| crystal | space group | theory | remark | volume [Å³/atom] | measured |
|---|---|---|---|---|---|
| ordered InAs₀.₂₅P₀.₇₅ | Amm2 | DFT (r2SCAN) | - | 26 | - |
| ordered Na₀.₅Li₀.₅S | P3m1 | revPBE | - | 21 | - |
| cubic antiperovskite Ca₃GeO | - | SevenNet-0 (machine-learned potential) | - | 21 | volume = 21.14 Å³/atom (diffraction) |
| ordered Ba₀.₅Sr₀.₅TiO₃ | Imm2 | rigid-ion Morse (force field) | doubtful | 12 | - |
| GeSi₃C₃Sn | P3m1 | DFT (PBE) | - | 14 | - |
| intermetallic TiCuAl₃ | P3m1 | EAM (force field) | - | 18 | - |
| AlGaNAs | P222₁ | PET-OMAD-S (machine-learned potential) | - | 16 | - |
| ordered Sn₀.₂₅Si₀.₇₅ | P3m1 | GFN1-xTB (tight binding) | - | 24 | - |
| intermetallic Fe₃Ni₅ | Amm2 | EAM (force field) | - | 11 | - |
| MnP-type chromium phosphide | Pnma | PET-OMAD-S (machine-learned potential) | - | 12 | volume = 12.47 Å³/atom (diffraction) |
| zinc-blende cadmium sulfide | - | DFT (r2SCAN) | - | 25 | volume = 24.81 Å³/atom (diffraction) |
| Y2TaNbO8 | P1 | MACE-MPA-0 (machine-learned potential) | - | 12 | - |